Simulation summary

Pt3Cu4Sn [C2/m], on the lattice of Pt3Pd4Sn by HSE12s => computed bandgap energy 0.00 eV
rhombohedral ordered Hg₂Se₀.₅S₀.₅ [R-3m, rhombohedral] by PBEsol => computed bandgap energy 0.00 eV
Ta7Ni [Pm-3] by HSE06 => computed bandgap energy 0.00 eV
triclinic CF₅NS₂ [P-1, triclinic] by HSE06+D3 => computed bandgap energy 4.77 eV
Ta7W [C2/m], +4.5% shear strain between [010] and [001] by PBEsol => computed bandgap energy 0.00 eV
trigonal NbVInC [P-3m1, trigonal] by PBEsol => computed bandgap energy 0.00 eV
triclinic C₁₄H₁₄Cl₂ZnN₂O [P-1, triclinic] by DD-PBE0 => computed bandgap energy 4.00 eV
C6H6N2O2Te [P-1], -1% biaxial strain in the (001) plane by DD-r2SCANH => computed bandgap energy 4.13 eV
trigonal ordered Ga₀.₅Al₀.₅Sb₀.₆₂₅As₀.₃₇₅ [P3m1, trigonal] by HSE06 => computed bandgap energy 0.25 eV
InB3P3As [Cm] by r2SCAN (remark: doubtful: the gap is so narrow that the bands may be crossed or inverted) => computed bandgap energy 0.05 eV
TiAl3-type VPt₃ by HSE06 => computed bandgap energy 0.00 eV
LuOF [R-3m] by GAM => computed bandgap energy 5.43 eV
orthorhombic LaMnIrP₂ [F222, orthorhombic] by vdW-DF2 => computed bandgap energy 0.00 eV
orthorhombic ordered Ba₀.₅Sr₀.₅Se₀.₇₅Te₀.₂₅ [Pmmm, orthorhombic], biaxially strained by +2% in the (001) plane, cell otherwise fixed by HSE06 => computed bandgap energy 2.74 eV
orthorhombic ordered NbPtGe₀.₅Si₀.₅ [Pmc2₁, orthorhombic] by OFR2 => computed bandgap energy 0.00 eV
D03 Mn₃Ga [Fm-3m, cubic], under 4 GPa pressure by r2SCAN => computed bandgap energy 0.00 eV; vs expt.: Mn3Ga (tetragonal DO22, I4/mmm) at ambient pressure: band gap 0 eV (a metal, no gap)
orthorhombic Lu₄CSe₃ [Cmmm, orthorhombic] by r2SCAN => computed bandgap energy 0.00 eV
beta-tin selenide [Cmcm, orthorhombic], +1.5% (001) biaxial strain by HSE06 => computed bandgap energy 0.51 eV; vs expt.: unstrained SnSe (orthorhombic Pnma layered): band gap 0.86 eV (300 K, earlier reports)
monoclinic NbWSe₅ [P2₁/m, monoclinic] by GFN1-xTB (tight binding) => computed bandgap energy 0.00 eV
orthorhombic InYSe₂ [Cccm, orthorhombic] by HSE06 => computed bandgap energy 0.00 eV
C4H16Cl6N2Pt [Immm], at 2 GPa by r2SCAN+D3(BJ) => computed bandgap energy 2.31 eV
tetragonal Fe₂Rh₈Zn₂SnPb₃ [I4/mmm, tetragonal] by HSE12s => computed bandgap energy 0.00 eV
rhombohedral Cr₄TiC₅ [R-3m, rhombohedral] by HSE06 => computed bandgap energy 0.00 eV
tetragonal Sc₄ZrAg [P4/mmm, tetragonal], +1.6% (001) biaxial strain by HSE06 => computed bandgap energy 0.00 eV
Cs2LiFeCl6 [Fm-3m] by PBEsol (remark: not the ground state) => computed bandgap energy 0.51 eV
monoclinic Ru₃Co₂Al₅ [P2/m, monoclinic] by PBEsol => computed bandgap energy 0.00 eV
Fe6NiPtN2 [P4/mmm], P4/mmm order with 67% unlike pairs by BEEF-vdW => computed bandgap energy 0.00 eV
tetragonal Ag₂CdSiTe₄ [I-4, tetragonal] by HSE06 => computed bandgap energy 1.49 eV
tetragonal Ta₈CoPd₃ [P4/mmm, tetragonal] by v2-sregTM => computed bandgap energy 0.00 eV
orthorhombic ordered LaScHf₀.₅Zr₀.₅Pt₂ [C222, orthorhombic] by r2SCAN+SOC => computed bandgap energy 0.00 eV
BaScAuSe3 [P21/m] by HSE06 => computed bandgap energy 0.92 eV
orthorhombic CBrN [Imm2, orthorhombic] by rev-vdW-DF2 => computed bandgap energy 4.53 eV